DFT results

Within GGA-PBEsol, CaF₂ in Pnma, no. 62 is found to have a B0 of 80 GPa. In the lab, CaF2 (Pnma) shows a bulk modulus of 74 GPa (powder, diamond-anvil X-ray diffraction). Within PET-OMat-S (machine-learned potential), Hf₂Ta₂C₃N in Pmmm, no. 47 is found to have a B0 of 271 GPa. LaYGa2Al2 in P-3m1 was studied in GGA-PBEsol, where its B0 equals 71 GPa. Within PET-OMAD-S (machine-learned potential), TiPdSi in F4̄3m, no. 216 is found to have a B0 of 155 GPa. Within GGA-PBEsol, Li₂SrTiO₄ in I4̄2m, no. 121 is found to have a B0 of 85 GPa. Within HISS, ScNi₄Cu in F4̄3m, no. 216 is found to have a B0 of 169 GPa. Na₂InAlSe₄ in I4̄, no. 82 was studied in GGA-PBEsol, where its B0 equals 26 GPa. Al₄N₃P in Cm, no. 8 was studied in r²SCAN, where its B0 equals 159 GPa. Ba2Sc2P2O in I4/mmm was studied in GGA-PBEsol, where its B0 equals 31 GPa. Within GGA-PBEsol, ordered SnS₀.₇₅Se₀.₂₅ in P4/mmm, no. 123 is found to have a B0 of 60 GPa. Within HISS, VGeO₄ in I4̄, no. 82 is found to have a B0 of 20 GPa. Within GGA-PBEsol, Mg₄HfSnO₈ in F4̄3m, no. 216 is found to have a B0 of 151 GPa. Within GGA-PBEsol, ordered TlCl₀.₄Br₀.₆ in C2/m, no. 12 is found to have a B0 of 22 GPa. SrAl2GaSi in I4mm was studied in GGA-PBEsol, where its B0 equals 62 GPa. Within HSE, Zr₃PdCu₂Al₃ in P6̄2m, no. 189 is found to have a B0 of 134 GPa. CoNi₃Cu₈ in P3̄m1, no. 164 was studied in EAM (force field), where its B0 equals 133 GPa. Within GGA-PBEsol, SrV₂O₆ in C2/m, no. 12 is found to have a B0 of 31 GPa. Within r²SCAN, CsPN₂ in Fd3̄m, no. 227 is found to have a B0 of 180 GPa. Ba₂SrZn₃O₆ in C2, no. 5 was studied in HSE, where its B0 equals 93 GPa. Within GGA-PBEsol, Ti₄MoWAl₆ in C2/m, no. 12 is found to have a B0 of 142 GPa. Within SevenNet-l3i5+D3(BJ) (machine-learned potential), KNa₂As in Fm3̄m, no. 225 is found to have a B0 of 26 GPa. MgAgP in P4/nmm, no. 129 was studied in GGA-PBEsol, where its B0 equals 88 GPa. Within PET-OMat-S (machine-learned potential), SrZn₂InSi in I4mm, no. 107 is found to have a B0 of 50 GPa. Within GGA-PBEsol, La3TeS2 in P-3m1 is found to have a B0 of 78 GPa. Within GGA-PBEsol, ScPd₂Zn₃ in P4mm, no. 99 is found to have a B0 of 124 GPa. Si5C4Ge in I-4 was studied in PET-MAD-S 1.6 (machine-learned potential), where its B0 equals 178 GPa. Within MACE-MPA-0 (machine-learned potential), BaPtSnGe₂ in I4mm, no. 107 is found to have a B0 of 68 GPa. NiCuAl₂ in R3m, no. 160 was studied in EAM (force field) (remark: doubtful: it relaxed to a cell whose proportions differ from the given one's by over 8%), where its B0 equals 77 GPa. CsK₂InCl₆ in R3, no. 146 was studied in GGA-PBEsol, where its B0 equals 16 GPa. Within GGA-PBEsol, PdTe2 in P-3m1 is found to have a B0 of 70 GPa. Measurements on it find a bulk modulus of 59 GPa (trigonal layered CdI2-type, powder, 300 K, high-pressure XRD). Within GGA-PBEsol, MgRhSb in F-43m is found to have a B0 of 107 GPa. ordered GaTe₀.₅Se₀.₅ in P6̄m2, no. 187 was studied in optPBE-vdW, where its B0 equals 24 GPa.